In the lab, WSe2 (P63/mmc) at ambient pressure shows a volume of 20.15 Å³/atom (diffraction).
Q: What does r2SCAN+D3(BJ) give for WSe2 (tungsten diselenide) in P-6m2 (P = 2 GPa)?
A: The cell volume per atom is 21.4 Å^3/atom.

Q: What does PET-OMAD-S (machine-learned potential) give for As6 Cu6 Hf2 Ta1 in P-31m ((11-20) in-plane biaxial strain of -1.5%)?
A: The cell volume per atom is 16.1 Å^3/atom.

Q: What does DFT-HSE06 give for SrNi2P2 in I4/mmm (+2.4% biaxial strain in the (110) plane)?
A: The cell volume per atom is 17.1 Å^3/atom.

In experiments on unstrained Ru1 Si1 Zr1 (P-62m), the volume is 15.78 Å³/atom (diffraction).
Q: What does TM give for Ru1 Si1 Zr1 in P-62m (uniaxial strain ∥ [11-20]: +4.5%)?
A: The cell volume per atom is 16.0 Å^3/atom.

Q: What does PET-OMat-S (machine-learned potential) give for Al6 Cu1 Ni1 Ru2 in Amm2?
A: The cell volume per atom is 13.6 Å^3/atom.

Task: estimate the DFT-r2SCAN result for Co1 Ga1 Zr4 in P4/mcc.
Answer: cell volume per atom 19.5 Å^3/atom

Measurements on Nb1 Pt3 (P21/m) find a volume of 15.35 Å³/atom (diffraction).
Q: What does DFT-r2SCAN give for Nb1 Pt3 in I4/mmm?
A: The cell volume per atom is 15.7 Å^3/atom.

Q: What does r2SCAN+D3(BJ) give for Nb1 S4 Se4 W3 in Imm2 (uniaxial strain ∥ [001]: +3%)?
A: The cell volume per atom is 20.0 Å^3/atom.

Task: estimate the DFT-PBEsol result for Ag1 As1 K1 Rb1 in P2_1/m.
Answer: cell volume per atom 30.4 Å^3/atom

Task: estimate the DFT (LDA) result for C6H12N2S4 in P-1 (at 4 GPa).
Answer: cell volume per atom 8.4 Å^3/atom

Q: What does MACE-MPA-0 (machine-learned potential) give for IrPtNi3Al5 in P4mm?
A: The cell volume per atom is 12.9 Å^3/atom.

Task: estimate the DFT (LDA) result for La2 Mg1 O6 Si1 in R-3.
Answer: cell volume per atom 10.7 Å^3/atom

Experimentally, unstrained CrSi (P213) has a volume of 12.33 Å³/atom (diffraction).
Q: What does DFT-PBEsol give for CrSi in P21/c (-1% uniaxial strain along [100])?
A: The cell volume per atom is 11.6 Å^3/atom.

Task: estimate the SOGGA result for Hf2 Pt3 in Cmcm.
Answer: cell volume per atom 17.0 Å^3/atom

Q: What does DFT-r2SCAN give for As1 O1 Y1 Zn1 in P4/nmm?
A: The cell volume per atom is 17.2 Å^3/atom.

Q: What does rev-vdW-DF2 give for Nb1 Pt2 S3 Se3 in Cm?
A: The cell volume per atom is 20.0 Å^3/atom.